compound	symmetry	case	theory	remark	result	expt.
trigonal Te	P3121	+1% biaxial strain in the (0001) plane	PBE+D4	without LO-TO splitting	highest-frequency Γ mode without LO–TO splitting 137 cm⁻¹	unstrained Te (P3221): highest zone-centre phonon 142 cm⁻¹ (Raman)
Nb2BiSbS4	P-3m1	-1% equibiaxial strain in (0001)	DFT-PBE	-	calculated band gap 0.0 eV	-
ordered ZrS0.5Se1.5	P3m1	-	rev-vdW-DF2	-	V/N 24 Å^3/atom	-
Cs2Ni3SnF12	R-3m	-	PBE+U	-	net magnetic moment μ 0.1 μ_B/atom	-
NbTaLi2O6	R-3	under 2.5 GPa	HSE06@PBE	-	calculated E_g^dir 4.884 eV	-
Cu2Ag	P-3m1	-	DFT-r2SCAN	-	calculated band gap 0.0 eV	-
Cu4NiCo3	C2	+1% equibiaxial strain in (100)	PW91	-	net magnetic moment μ 0.7 μ_B/atom	-
V5P4Br4	Cm	-	DFT (LDA)	-	enthalpy of formation -0.7 eV atom⁻¹	-
MnPTe3	-	nanosheet	SevenNet-0 (machine-learned potential)	-	enthalpy of formation -0.1 eV atom⁻¹	-
Ta2O5	Pmm2	+2% equibiaxial strain in (001)	DFT-PBEsol	-	V/N 13 Å^3/atom	unstrained Ta2O5 (Pmmm): volume 12.73 Å³/atom (diffraction)
HfSiO4	C2/m	-	DFT-PBEsol	-	density ρ 6.257 g/cm3; average nearest-neighbor distance 1.749 Å; lattice constant a 12.11 Å; unit cell dimension b 3.729 Å; cell length c 6.900 Å; conventional unit cell angle β 112.8 deg	HfSiO4 (zircon type (hafnon), I41/amd): density 6.97 g/cm³ (synthetic)
tetragonal γ-AlLiO2	-	(001) plane strained biaxially by +1.6%, remaining dimensions unchanged	DFT-PBEsol	-	static dielectric constant ε_0 6	-
WSSe	P-3m1	-	revPBE	-	calculated E_g^dir 1.756 eV	WSSe (alloy, P63/mmc): optical gap 1.77 eV (1 layer, micro-photoluminescence peak)
BaMnO3	R3m	+1.5% biaxial strain in the (0001) plane	DFT-r2SCAN	-	V/N 13 Å^3/atom	unstrained BaMnO3 (P63/mmc): volume 13.03 Å³/atom (diffraction)
V4SrO10	P-1	-	PBE+U	-	largest single-site spin moment (m_max) 1.010 μB	-
NiCoGeSi	Pmc2_1	-2% [001] uniaxial strain	DFT-PBEsol	-	density of states within about 0.2 eV of the Fermi energy 0.333 states/eV per atom; E_strain 1.621 meV/atom; tension-positive uniaxial stress -1.887 GPa	-
ordered Sn0.375Si0.125Ge0.5	P3m1	(11-20) plane strained biaxially by -3.6%, remaining dimensions unchanged	optB88-vdW	-	calculated band gap 0.0 eV	-
CdPbTe2	R-3m	(0001) plane strained biaxially by +1.5%, remaining dimensions unchanged	DFT-PBEsol	-	average nearest-neighbor distance 3.099 Å; shortest center-to-vertex distance in the Cd coordination polyhedron 3.053 Å; longest Cd bond length in the first coordination shell 3.053 Å	-
Nb2CS2	-	sheet, +2% uniaxial strain along a shortest lattice vector	DFT (LDA)	-	electron work function 5.8 eV	-
petedunnite (CaZnSi2O6)	C2/c	-	HSE06@PBE	-	calculated band gap 6.2 eV	-
ordered Hf0.5Ti0.5N	C2/m	+2.4% equibiaxial strain in (001)	DFT-PBE	-	density of states within about 0.2 eV of the Fermi energy 0.452 states/eV per atom; E_strain 19.41 meV/atom; half-trace of the in-plane stress tensor (compression negative) 11.54 GPa	-
ordered Ge0.375Sn0.375Si0.25	Cm	under 4.5 GPa	DFT-PBE	-	calculated band gap 0.0 eV	-
InS	P6_3/mmc	-	r2SCAN+D3(BJ)	doubtful: it includes the strain energy of another functional's geometry	enthalpy of formation -0.8 eV atom⁻¹	InS (Pnnm): formation enthalpy -138.1 kJ/mol (298.15 K)
In2Sb2SeTe5	Pm	-	PBE+D3(BJ)	-	enthalpy of formation -0.2 eV atom⁻¹	-